Computed values

According to r2SCAN+rVV10, C5H16CrN2O4 [P-1] has an E above hull of 122 meV/atom, an atomisation energy per atom of 4.15 eV/atom and a density of 1.68 g/cc. At the r2SCAN level, Sr2IrZn6 [P-3m1] shows a reflectivity for light of wavelength 450 nm of 59 %, a reflectivity for light of wavelength 550 nm of 61 %, a reflectivity for light of wavelength 633 nm of 60 % and a reflectivity for light of wavelength 650 nm of 61 %. At the r2SCAN level, BaCaLa2Ru [P4/mmm] shows an electric field gradient Vzz at Ru of -12.4 ×10²¹ V/m², an asymmetry parameter η of the Ru EFG tensor of 0.00, a Ru NQCC (absolute value) of 138 MHz and a Ru NQR frequency ν_NQR (highest line) of 41.5 MHz. According to r2SCAN+rVV10, C30H24MnN4O8 [P-1] has an effective mass of holes in the [011] direction of 16 mₑ. At the r2SCAN level, PtCu4Au3 [I4/mmm] shows a bulk modulus B0 of 172 GPa. According to r2SCAN, Y5Co2Zn [I4/mcm] has a d ln M/d ln V of 2.57 and a hydrostatic bulk modulus of 51.7 GPa. At the r2SCAN+U level, Bi2MoSbO8 [Cmmm] shows an effective electron mass in the a direction of 0.61 mₑ, a me* along c of 0.74 mₑ and a b-axis electron effective mass of 4.6 mₑ. According to r2SCAN, Ag4Bi2O5 [Pnna] has a single-crystal elastic constant C11 of 106 GPa, a single-crystal elastic constant C12 of 30.9 GPa, a single-crystal elastic constant C13 of 32.1 GPa, a single-crystal elastic constant C22 of 50.4 GPa, a single-crystal elastic constant C23 of 26.4 GPa and a single-crystal elastic constant C33 of 59.4 GPa. According to r2SCAN, La3FeCu [C2/m] has a free-carrier plasma frequency of 2.29 eV, a root mean square (RMS) electron velocity on the Fermi surface of 2.53 ×10⁵ m/s, a ρ0λ product of 25.8 ×10⁻¹⁶ Ω m², a min. plasma freq. of 1.92 eV, a highest plasma frequency ωp in any direction of 2.59 eV and a ρλ product along the best axis of 20.3 ×10⁻¹⁶ Ω m². At the r2SCAN+U level, MgNi(TeO3)2 [C2/c] shows an occupation n_3d per Ni atom of 8.2, a Ni 3d-band center vs. VBM (occupied states) of -3.04 eV, an occupation n_5s per Te atom of 1.4, a Te 5s-band center vs. VBM (occupied states) of -8.53 eV, an occupation n_5p per Te atom of 1.9 and a Te 5p-band center vs. VBM (occupied states) of -4.61 eV. According to r2SCAN, La4Ni3Ir [Pmm2] has an Im ε_inter at ħω = 3 eV of 15 and an Im ε_inter at ħω = 5 eV of 7.0. When Na2Ti6O13 (C2/m) is measured, the volume is 12.20 Å³/atom (diffraction). According to r2SCAN, sodium hexatitanate (Na2Ti6O13) [C2/m] has a cell volume per atom of 12.2 A^3/atom. According to r2SCAN, ErFe4Ge2 [P4_2/mnm] has an occupation n_5d per Er atom of 2.4, a centroid of the occupied Er 5d PDOS (EF = 0) of -2.53 eV, an occupation n_3d per Fe atom of 6.7, a centroid of the occupied Fe 3d PDOS (EF = 0) of -2.70 eV, an occupation n_4s per Ge atom of 1.4 and a centroid of the occupied Ge 4s PDOS (EF = 0) of -9.50 eV. At the r2SCAN level, LaPt2GaAl [P4/nmm] shows a reflectivity for light of wavelength 450 nm of 50 %, a reflectivity for light of wavelength 550 nm of 51 %, a reflectivity for light of wavelength 633 nm of 60 % and a reflectivity for light of wavelength 650 nm of 62 %. According to r2SCAN, In6SnBi [P4/mmm] has a reflectivity for light of wavelength 450 nm of 84 %, a reflectivity for light of wavelength 550 nm of 85 %, a reflectivity for light of wavelength 633 nm of 84 % and a reflectivity for light of wavelength 650 nm of 84 %. At the HSE06 level, Sr4GeI4 [C2/m] shows a calculated minimum direct band gap of 1.01 eV, a calculated band gap including spin-orbit coupling of 0.94 eV and a calculated lowest direct energy gap with spin–orbit effects of 1.01 eV. According to HSE06, K4P21I [Cmcm] has a calculated minimum direct band gap of 1.93 eV, a calculated band gap including spin-orbit coupling of 1.79 eV and a calculated lowest direct energy gap with spin–orbit effects of 1.93 eV. At the r2SCAN level, BaPdPtSn2 [P4/nmm] shows a real relative permittivity (n² − k²) at 633 nm of -10 and an imaginary part of the dielectric constant at a wavelength of 633 nm of 12. According to r2SCAN+rVV10, Tl3Sc3US8 [R-3m] has an electron density-of-states effective mass of 7.2 mₑ, an electron effective density of states (Nc) at 300 K of 4.9e+20 cm⁻³, a splitting between the lowest CB and the next like-spin CB of 0.07 eV, a hole effective mass of 8.9 mₑ, an effective hole mass for density of states calculations of 5.6 mₑ and an effective density of states in the valence band at 300 K of 3.3e+20 cm⁻³. According to r2SCAN, La5AuGe3 [P-62m] has a nearest-neighbour Au–Au distance of 3.01 angstrom, a dNN(La–Au) of 3.08 angstrom, a dNN(La–Ge) of 3.13 angstrom and a nearest-neighbour La–La distance of 3.17 angstrom. At the r2SCAN level, BaAg2TiF8 [P2/m] shows a mean net atomic charge of Ag from Bader analysis of 0.81 e, a mean net atomic charge of Ba from Bader analysis of 1.74 e, a mean net atomic charge of Ti from Bader analysis of 2.53 e and a mean net atomic charge of F from Bader analysis of -0.74 e. At the r2SCAN+U level, Sr2NiPdO5 [Cmc2_1] shows a rigidity modulus of 44.9 GPa, an E of 115 GPa, a transverse contraction ratio of 0.28, a density of 5.83 g/cc, a hydrostatic bulk modulus of 83.1 GPa and a universal anisotropy index A^U of 0.77. According to r2SCAN, BaCu2In5 [Immm] has a bare conduction-electron plasma energy Ep of 4.75 eV, a lowest principal unscreened plasma frequency of 4.14 eV, a lowest plasmon energy ħω_pl of 11.03 eV, a plasmonic figure of merit −ε′/ε″ at 633 nm of 0.53, a solar absorptance of an opaque sample of 31 % and a VLT (10 nm film) of 17 %. According to r2SCAN+U, AgNiF3 [Pnma] has a site-averaged Ni spin moment (incl. induced contributions) of 2 Bohr magnetons.